DFT results

Calculations on Mn₃Pt₂Fe₃ [R3̄m] (1.5 GPa) with DFT-PBEsol (remark: not the ground state) yield an a-axis length of 4.123 Å, a c lattice constant of 20.43 Å, a density of 11.97 g/cm^3, an average distance from each atom to its closest neighbor of 2.523 Å, a shortest Fe–X distance (X in the first shell) of 2.523 Å and a distance from Fe to its farthest first-shell neighbor of 2.578 Å.
Calculations on FeCo₄Ni₄ [I4/mmm] with DFT-PBEsol yield an a-axis length of 7.366 Å, a c lattice constant of 3.471 Å, a density of 9.281 g/cm^3 and an average distance from each atom to its closest neighbor of 2.442 Å.
With DFT-PBEsol, we obtain for Heusler MnCo2Si [Fm-3m] an a-axis length of 5.560 Å, a density of 7.764 g/cm^3, an average distance from each atom to its closest neighbor of 2.407 Å, a shortest Si–X distance (X in the first shell) of 2.407 Å and a distance from Si to its farthest first-shell neighbor of 2.407 Å. In the lab, it shows a = 5.645 Å.
Calculations on In3Ga4P3As4 [R3m] with DFT (r2SCAN) yield an a-axis length of 4.076 Å, a c lattice constant of 70.27 Å, a density of 5.007 g/cm^3 and an average distance from each atom to its closest neighbor of 2.469 Å.
With DFT-PBEsol, we obtain for Co₃Pt [I4/mmm] an a-axis length of 3.608 Å, a c lattice constant of 14.40 Å, a density of 13.18 g/cm^3 and an average distance from each atom to its closest neighbor of 2.547 Å.
Calculations on In₅P₂Bi₂Sb [C2] ((001)-plane biaxial strain: -1.5%) with DFT (r2SCAN) yield an a-axis length of 13.95 Å, a lattice parameter b of 6.281 Å, a c lattice constant of 9.972 Å, a density of 6.173 g/cm^3, an average distance from each atom to its closest neighbor of 2.655 Å and a shortest Sb–X distance (X in the first shell) of 2.811 Å.
With hybrid DFT (HSE06), we obtain for Pb₃SnS₄ [C2/c] (uniaxial strain ε = -0.5% along [001]) an a-axis length of 14.56 Å, a lattice parameter b of 8.397 Å, a c lattice constant of 7.224 Å, a density of 6.931 g/cm^3, an average distance from each atom to its closest neighbor of 2.930 Å and a mean strain normal to the load axis of 0.155 %.
Calculations on Sn4Cd2Se3Te3 [P2/m] (at 2 GPa) with DFT (r2SCAN) yield an a-axis length of 7.411 Å, a lattice parameter b of 4.293 Å, a c lattice constant of 10.33 Å, a density of 6.663 g/cm^3, an average distance from each atom to its closest neighbor of 2.964 Å and an average of the 6 shortest interatomic distances from the Cd site of 2.948 Å.